DFT results

| compound | symmetry | system | functional | result | observed |
|---|---|---|---|---|---|
| Ni7Fe5 | No. 123 | - | DFT-r2SCAN | compression modulus 201 GPa | - |
| Sc3SbS | No. 15 | (010)-oriented surface | DFT-r2SCAN | electron work function 3.82 eV | - |
| NiTeO3 | Pnma | (110) surface | r2SCAN+U | surface formation energy 0.61 J m⁻² | - |
| InTcZr2 | No. 123 | - | r2SCAN+rVV10 | heat of formation -0.47 eV atom⁻¹ | - |
| Hf2ZrAs | P42/n | - | DFT-r2SCAN | average volume per atom 20.2 Å³/atom | - |
| Cr3Sr4O9 | No. 143 | - | DFT-r2SCAN | compression modulus 119 GPa | - |
| Sc4CN | No. 10 | - | DFT-r2SCAN | particle elongation (Gibbs–Wulff construction) 1; flatness of the Wulff polyhedron 1.19; mean surface energy of the equilibrium morphology 1.278 J m⁻²; E_f of a 5 nm nanoparticle -0.805 eV atom⁻¹; particle sphericity from the Wulff construction 0.87 | - |
| Au8Cu4Sr | No. 139 | neutral copper vacancy defect, at the Cu-rich extreme | DFT-r2SCAN | defect formation enthalpy ΔHf 0.77 eV | - |
| Cd3Au2Ca3 | No. 189 | - | DFT-r2SCAN | net magnetization 0.00 μB/atom | - |
| Al2GeO5 | No. 58 | sulfur in an interstitial position | DFT-r2SCAN | excess volume of the cell with one added S atom over the pristine cell 6.9 Å^3; change in total magnetization of the cell upon insertion of one S atom 0.00 μ_B | - |
| WMn3O6 | No. 148 | - | DFT-HSE06 | maximum local magnetic moment 4.15 μ_B; saturation magnetisation μ_0M_s 0.00 T; ferromagnetic stabilization energy relative to the lowest competing magnetic order -21 meV per magnetic atom | WMn3O6 (Ni3TeO6-type, R3): ordered moment = 4.2 μB (for Mn, 5 K, neutron powder diffraction) |
| Rh2SnAs | P21/c | compare: mixture | LDA against the same mixture relaxed again | LDA energy relative to the mixture of competing phases -80 meV per atom | - |
| TiCu16Sr7O24 | No. 5 | - | r2SCAN+U | heat of formation -1.56 eV atom⁻¹ | - |
| calcium scandate (CaSc2O4) | No. 62 | - | DFT-r2SCAN | crystallographic density Dx 3.92 g/cc; energy above the lowest-energy combination of other phases -17 meV per atom; E_coh 6.76 eV atom⁻¹ | density = 3.89 g/cm³ |
| CoNbSi | No. 62 | - | r2SCAN+rVV10 | heat of formation -0.70 eV atom⁻¹ | - |
| TaGe | Pnma | (101) surface | DFT-r2SCAN | surface formation energy 1.31 J m⁻² | - |